We ran DFT-PBEsol on Nb3Zr2W3 (Immm) and found that its calculated energy band gap is 0.0 eV. We ran PBEsol+DMFT on Nb$_{2}$CrMn$_{3}$Ru$_{6}$ (#12) and found that its calculated energy band gap is 0.0 eV. When Hf$_{2}$ZrCo (#36) (-0.8% axial strain in the [100] direction) is calculated with r²SCAN-L, the calculated energy band gap is 0.0 eV. In the lab, unstrained CsBr (Pm-3m) shows a band gap of 7.3 eV. When CsCl-type caesium bromide (#221) ((110) in-plane biaxial strain of -2.4%) is calculated with GW (G0W0 from r²SCAN), the calculated energy band gap is 7.0 eV. When Sn$_{3}$Hg$_{3}$Se$_{2}$Te$_{4}$ (#8) is calculated with r²SCAN+rVV10, the calculated energy band gap is 0.0 eV. We ran DFT-HSE06 on NiCo$_{4}$Ge$_{2}$ (#166) ((0001)-plane biaxial strain: +1.5%, cell clamped out of plane) and found that its calculated energy band gap is 0.0 eV. When SiSn (#164) (-1% axial strain in the [11$\bar{2}$0] direction) is calculated with GW (G0W0 from r²SCAN) (remark: doubtful), the calculated energy band gap is 0.7 eV. Measurements on Kr (solid, Fm-3m) at ambient pressure find a band gap of 11.7 eV (20 K, optical absorption). When krypton (Kr) (#194) (pressurized to 8 GPa) is calculated with HSE06+D3, the calculated energy band gap is 9.3 eV. We ran DFT-HSE06 on InSeO3H (P-1, No. 2) (constrained to the InSeO3F lattice) and found that its calculated energy band gap is 3.7 eV. When TaNbB$_{4}$ (#191) is calculated with HSEsol+SOC, the calculated energy band gap is 0.0 eV. When NaSrSbCl$_{6}$ (#149) is calculated with DFT-r2SCAN, the calculated energy band gap is 3.6 eV. As measured, Ag (Fm-3m) has a band gap of 0 eV (a metal, no gap). We ran DFT-HSE06 on Ag (Fm-3m) and found that its calculated energy band gap is 0.0 eV. When zinc polonide (ZnPo) (#216) is calculated with B3LYP, the calculated energy band gap is 0.5 eV. When Co$_{2}$WSi$_{2}$ (#139) is calculated with DFT-PBEsol, the calculated energy band gap is 0.0 eV. When PtFe$_{15}$ (#221) is calculated with DFT-r2SCAN, the calculated energy band gap is 0.0 eV. When WPt$_{2}$Ni$_{2}$ (#12) is calculated with DFT-PBEsol, the calculated energy band gap is 0.0 eV.